Simulation summary

Within DFT-PBEsol, C15 ZrCr2 (#227) is found to have a formation energy of -0.04 eV per atom.
chalcopyrite copper aluminum disulfide was studied in vdW-DF2, where its bulk modulus equals 66 GPa. When it is measured, the bulk modulus is 94 GPa (chalcopyrite).
tetragonal diplatinum silicide was studied in DFT-r2SCAN, where its volume equals 15.4 Å³ per atom. Experimentally, Pt2Si (I4/mmm) has a volume of 15.49 Å³/atom (diffraction).
thorium sesquisulfide (Th2S3) (#62) was studied in optB86b-vdW, where its lattice constant a equals 10.853 Å, its lattice constant b equals 3.919 Å and its lattice constant c equals 10.815 Å. As measured, it has a = 10.99, b = 3.96, c = 10.85 Å (diffraction, on the paper's own axes).
Within DFT-r2SCAN, tetragonal CsAuI3 perovskite is found to have a lattice constant a of 8.346 Å and a lattice constant c of 12.257 Å. In experiments on it, a = 8.285, c = 12.085 Å (tetragonal distorted perovskite, single crystal, 298 K, single-crystal X-ray diffraction).
rock-salt KBr (Fm-3m) (on the r2SCAN+rVV10 structure) was studied in HLE17, where its calculated band gap equals 6.11 eV. Experimentally, it has a band gap of 7.4 eV (rock salt, mostly low-temperature values).
ruthenium dioxide (RuO2) (#205) was studied in DFT-PBEsol, where its magnetic moment equals 0.00 μB per atom.
Within r2SCAN+rVV10, hexagonal close-packed rhenium is found to have a cohesive energy of 8.00 eV per atom. In the lab, Re (P63/mmc) shows a cohesive energy of 187 kcal/mol (hcp, heat of sublimation).
iron(II) oxide (FeO) (#225) was studied in optB88-vdW, where its spin moment of Fe equals 3.29 μB. When FeO (Fm-3m) is measured, the ordered moment is 4.03 μB (for Fe, for the composition Fe₀.₉₉O, at 8 K, by neutron diffraction, on a powder).
Within an optimally tuned hybrid with spin-orbit coupling, Sr4V2O4(Se2O5)(SeO3)4 (Fdd2) (on the r2SCAN structure) is found to have a calculated least direct gap of 5.25 eV. Experiment gives Sr4V2O4(Se2O5)(SeO3)4 (Fdd2) a band gap of 2.66 eV (powder, UV-vis diffuse reflectance).
Within HSE06+D3, C14 ScMn2 (#194) is found to have a spin moment of Mn of 4.06 μB.
dicalcium ferrite (Ca2Fe2O5) (#62) was studied in r2SCAN+D4, where its volume equals 12.2 Å³ per atom. Experiment gives it a volume of 12.40 Å³/atom (diffraction).
monoclinic lanthanum vanadate was studied in rev-vdW-DF2, where its lattice constant a equals 6.720 Å, its lattice constant b equals 7.287 Å, its lattice constant c equals 8.390 Å and its cell angle β equals 125.78 degrees. Experiment gives LaVO4 (P21/c) b = 7.281, c = 6.722 Å (monoclinic (monazite type), powder, P21/n setting, XRD reference data, on the paper's own axes).
Within DFT-r2SCAN, CsCl-type TmCd is found to have a longitudinal speed of sound of 3.41 km/s, a transverse speed of sound of 1.86 km/s and a Debye temperature of 207 K.
Within optB86b-vdW, Cr3B4 (#71) is found to have a lattice constant a of 2.932 Å, a lattice constant b of 2.909 Å and a lattice constant c of 12.994 Å. In experiments on it, a = 2.949, b = 2.992 Å (powder, X-ray diffraction, on the paper's own axes).
Within DFT-r2SCAN, calcite-type cadmium carbonate is found to have a calculated least direct gap of 4.38 eV.
Within BLYP, cesium tin iodide (CsSnI3) (#62) (remark: it relaxed far from the starting structure) is found to have a volume of 52.9 Å³ per atom. When it is measured, the volume is 43.59 Å³/atom (300 K, diffraction).
Within RPBE, CuAlTe2 (I-42d) is found to have a volume of 29.1 Å³ per atom.
zinc bromide (ZnBr2) (#142) was studied in PBE0 (remark: it relaxed far from the starting structure), where its calculated band gap equals 5.58 eV.
Within AM05, Mo5Ge3 (P63/mcm) is found to have a magnetic moment of 0.00 μB per atom.
Within vdW-DF2, cadmium tetraphosphide (CdP4) (#14) is found to have a formation energy of -0.09 eV per atom.
Within optB88-vdW, tetragonal bismuth oxyiodide (#129) (remark: without LO-TO splitting) is found to have a highest zone-center phonon of 423 cm⁻¹.
Within rVV10, rubidium chlorate (RbClO3) (#160) is found to have a formation energy of -0.84 eV per atom. In experiments on it, the formation enthalpy is -392.4 kJ/mol (298 K).
greenockite (cadmium sulfide) was studied in optB88-vdW, where its elastic constant C33 equals 87.4 GPa, its elastic constant C44 equals 13.3 GPa and its elastic constant C66 equals 14.6 GPa. As measured, it has a C33 of 91.83 GPa (wurtzite, single crystal, 300 K, adiabatic), a C44 of 14.7 GPa (hexagonal, single crystal, 293 K, ultrasonic) and a C66 of 16.05 GPa (hexagonal, single crystal).